CuC2N3 (Cmcm): theory against experiment

### Highest zone-center phonon (calculated without LO-TO splitting)
| source | value | notes |
|---|---|---|
| HSE06+D3 | 2495 cm⁻¹ | calculated |
| rev-vdW-DF2 | 2375 cm⁻¹ | calculated |
| r2SCAN+D3(BJ) | 2405 cm⁻¹ | calculated |
| optB88-vdW | 2307 cm⁻¹ | calculated |
| PET-MAD-S 1.6+D3(BJ) (machine-learned potential) | 2334 cm⁻¹ | calculated |
| r2SCAN+rVV10 | 2397 cm⁻¹ | calculated |
| rVV10 | 2324 cm⁻¹ | calculated |
| PET-OMAD-S+D3(BJ) (machine-learned potential) | 2409 cm⁻¹ | calculated |
| HSE06+D3(BJ) | 2462 cm⁻¹ | calculated |
| lab | 2294 cm⁻¹ | powder, Raman and infrared spectroscopy |